Computed values

HSE06 run on rubidium hexabromotitanate(IV) in I4/m finished: theoretical minimum direct band gap = 2.679 eV
PBEsol+D3(BJ) run on Na2AgCl3 in Immm, -1% biaxial strain in the (001) plane finished: theoretical Eg = 2.36 eV
TM run on inverse perovskite InLa₃N finished: average volume per atom = 26.5 Å3/atom [measured: volume = 26.96 Å³/atom (diffraction)]
PET-OMAD-S (machine-learned potential) run on Mg₆SeSTe₄ in C2/m finished: bulk modulus = 53 GPa
r2SCAN run on Mo₃NbTa₂ in P4/mmm finished: density of states within about 0.4 eV of the Fermi energy = 0.719 states/eV per atom
LDA run on Hf3N4 in C2/m finished: average volume per atom = 12.6 Å3/atom [measured: Hf3N4 (I-43d): volume = 10.75 Å³/atom (diffraction)]
LDA run on CsLuTeSe in R3m (remark: doubtful: it includes the strain energy of another functional's geometry) finished: formation energy from the elements = -1.49 eV/atom
AK13 run on Mg₄KSb₃ in R-3m finished: mh* (harmonic average over directions) = 0.464 m₀
RPA@r2SCAN run on GaRhRuTa in F-43m finished: formation energy from the elements = -0.56 eV/atom
Hartree-Fock run on MgCdSi2As4 in I-4 finished: average volume per atom = 24.7 Å3/atom
r2SCAN run on Ir3Li in P4/mmm finished: phonon-limited in-plane resistivity ρab at 300 K = 9.629 micro-ohm cm, c-axis ρe-ph at 300 K = 14.30 micro-ohm cm, e-ph coupling constant = 0.376, electron mean free path at 300 K = 7.295 nm
SevenNet-l3i5 (machine-learned potential) run on Ga₂OsTi in F-43m (remark: without LO-TO splitting) finished: highest Γ-point phonon frequency = 228 1/cm